Ba3Sc2S6 in I4/mmm by DFT (PBE) => lowest optical phonon at the zone centre (negative if imaginary) 43.88 cm⁻¹
NaCl-type AgCl, +0.8% (111) biaxial strain by DFT (PBE) => lowest optical phonon at the zone centre (negative if imaginary) 87.20 cm⁻¹
TiWO5 in I4mm by PET-MAD-S 1.6 (machine-learned potential) => lowest optical phonon at the zone centre (negative if imaginary) -182.5 cm⁻¹
MoB2 in P63/mmc by PET-OMAD-S (machine-learned potential) => lowest optical phonon at the zone centre (negative if imaginary) 179.8 cm⁻¹
Hg3ZnSeTe3 in R3m by Stillinger-Weber (force field) => lowest optical phonon at the zone centre (negative if imaginary) 29.22 cm⁻¹
CdBe4SSe4 in Imm2 by PET-MAD-S 1.6 (machine-learned potential) => lowest optical phonon at the zone centre (negative if imaginary) 65.63 cm⁻¹
ordered Sn0.25Ge0.25Si0.5O2 in Pm by rigid-ion Morse (force field) => lowest optical phonon at the zone centre (negative if imaginary) -99.95 cm⁻¹
Ti2SiGe in P2/m by PET-OMat-S (machine-learned potential) => lowest optical phonon at the zone centre (negative if imaginary) 96.79 cm⁻¹
MoS2, sheet, uniaxial ε = -2% along the shortest lattice translation by PET-OMAD-S (machine-learned potential) => lowest optical phonon at the zone centre (negative if imaginary) 266.2 cm⁻¹
AlBCO, sheet by DFT (PBEsol) => lowest optical phonon at the zone centre (negative if imaginary) 115.9 cm⁻¹
cubic GaSb, +1.5% [111] uniaxial strain by DFT (PBEsol) => lowest optical phonon at the zone centre (negative if imaginary) 215.2 cm⁻¹
WMoS2Se2 in P-6m2, +1% biaxial strain in the (0001) plane, other dimensions held by PET-OMAD-S+D3(BJ) (machine-learned potential) => lowest optical phonon at the zone centre (negative if imaginary) 33.80 cm⁻¹
ordered Ge0.375Si0.625 in Cmm2, +1.6% [010] uniaxial strain by Tersoff (force field) => lowest optical phonon at the zone centre (negative if imaginary) 173.7 cm⁻¹
FePtPd in P3m1 by EAM (force field) (remark: not the ground state) => lowest optical phonon at the zone centre (negative if imaginary) 72.98 cm⁻¹
InSbSe3 in R3m, +0.75% (0001) biaxial strain by rVV10 => lowest optical phonon at the zone centre (negative if imaginary) 43.49 cm⁻¹
Ga7AlN3As5 in Cm by MACE-MPA-0 (machine-learned potential) => lowest optical phonon at the zone centre (negative if imaginary) 59.18 cm⁻¹
ordered GaTe0.25Se0.75 in P3m1, -2.4% [11-20] uniaxial strain by SevenNet-l3i5+D3(BJ) (machine-learned potential) => lowest optical phonon at the zone centre (negative if imaginary) 13.63 cm⁻¹
β-Si3N4 in P63/m, P63 before optimization by DFT (PBEsol) => lowest optical phonon at the zone centre (negative if imaginary) 174.0 cm⁻¹, mean electronic relative permittivity 4.311; vs experimental value: electronic permittivity 4
CuGaPCl in R3m by PET-MAD-S 1.6 (machine-learned potential) => lowest optical phonon at the zone centre (negative if imaginary) 43.60 cm⁻¹
α-quartz GeO2 in P3221 by DFT (PBEsol) => lowest optical phonon at the zone centre (negative if imaginary) 120.4 cm⁻¹
KMgH3 in Pm-3m, -0.75% (001) biaxial strain by PBE+D3 => lowest optical phonon at the zone centre (negative if imaginary) 179.1 cm⁻¹
wurtzite AlN in P63mc by DFT (LDA) => lowest optical phonon at the zone centre (negative if imaginary) 239.0 cm⁻¹
Sc3InAl2N6 in P4mm, +1.6% (001) biaxial strain by PET-MAD-S 1.6 (machine-learned potential) => lowest optical phonon at the zone centre (negative if imaginary) -193.9 cm⁻¹
CdPb4Se5 in I-4m2 by PET-MAD-S 1.6 (machine-learned potential) => lowest optical phonon at the zone centre (negative if imaginary) -44.12 cm⁻¹
Mn2Re2O7 in Fd-3m by PET-OMat-S (machine-learned potential) => lowest optical phonon at the zone centre (negative if imaginary) -176.9 cm⁻¹
HfZrS4, sheet, +0.8% uniaxial strain along a shortest lattice vector by MACE-MPA-0 (machine-learned potential) => lowest optical phonon at the zone centre (negative if imaginary) 49.34 cm⁻¹
omega-phase Ti by DFT (r2SCAN) => lowest optical phonon at the zone centre (negative if imaginary) 153.0 cm⁻¹
In3Al3PAs5 in P3m1 by PET-OMAD-S (machine-learned potential) => lowest optical phonon at the zone centre (negative if imaginary) 29.78 cm⁻¹
osbornite (TiN), +0.75% [111] uniaxial strain by DFT (PBEsol) => lowest optical phonon at the zone centre (negative if imaginary) 529.8 cm⁻¹
GaAl2N2Sb in P3m1 by DFT (LDA) => lowest optical phonon at the zone centre (negative if imaginary) 31.53 cm⁻¹
Co2NiSi6 in I4/mmm, -2% [100] uniaxial strain by DFT (PBE) => lowest optical phonon at the zone centre (negative if imaginary) 146.1 cm⁻¹
D022 NbAl3 in I4/mmm, +2.25% shear strain between [110] and [001] by AM05 => lowest optical phonon at the zone centre (negative if imaginary) 176.6 cm⁻¹